Simulation summary

| compound | symmetry | experiment | functional | volume [Å³ per atom] |
|---|---|---|---|---|
| hexagonal titanium oxide (TiO2) | P63/mmc | TiO2 (P42/mnm): volume 10.39 Å³/atom (diffraction) | DFT-PBE | 25 |
| monoclinic B3Al2NP4 | Cm | - | PET-OMAD-S (machine-learned potential) | 15 |